Simulation summary

Formula	Space group	Theory	Mean atomic volume [A^3/atom]	experimental value
Sc$_3$Cu$_4$Sn$_4$	Immm	r2SCAN	18.8	-
La1 Ni2 P2 Sr1	P3̄m1	r2SCAN	19.5	-
lithium cyanide	Pnma	r2SCAN	17.5	volume = 17.69 Å³/atom (diffraction)
Cu$_3$RuO$_6$	R$\bar{3}$	r²SCAN+U	10.3	-
KAg$_3$S$_2$	Fd$\bar{3}$m	r2SCAN	23.5	-
K$_5$NaO$_2$Cl$_2$	Amm2	r²SCAN+rVV10	24.4	-
mercuric peroxide	Pbca	r²SCAN+rVV10	14.5	volume = 14.62 Å³/atom (diffraction)
VW$_2$Ru$_9$	P4/mmm	r2SCAN	13.9	-
Nb$_6$FeCu	I4/mmm	r2SCAN	16.5	-
Ba$_2$U$_3$S$_8$	C2/m	r²SCAN+rVV10	30.6	-
Nb2Ru5GaB2	P4/mbm	r2SCAN	12.8	-
Ca$_2$Mg$_3$Pt$_2$Ga	Cm	r2SCAN	21.7	-
Sc8P3Se4S	R-3m	r2SCAN	19.5	-
CaYPuO$_6$	P$\bar{3}$1c	r2SCAN	14.8	-
C4H14O6P2Sn	P21/c	r²SCAN+rVV10	9.6	volume = 10.23 Å³/atom (150 K, diffraction)
Mg2Sn9O13	C2/m	r2SCAN	15.1	-
ZrNb$_2$Ga$_2$	P4/mbm	r2SCAN	17.6	-
SmCoGa$_4$	Cmcm	r2SCAN	17.1	volume = 17.32 Å³/atom (293 K, diffraction)
YCo$_5$P$_3$	Pnma	r2SCAN	12.1	-
FrEuW2O8	C2/c	r²SCAN+U	14.3	-
NaTcH2Cl8	C2/m	r²SCAN+rVV10	22.2	-
BaBr$_4$	P$\bar{1}$	r²SCAN+rVV10	32.8	-
C$_2$H$_2$BNF$_4$	P2$_1$	r²SCAN+rVV10	10.6	volume = 11.65 Å³/atom (173 K, diffraction)
Hf$_3$Ru$_3$SiP$_2$	P$\bar{6}$2m	r2SCAN	15.1	-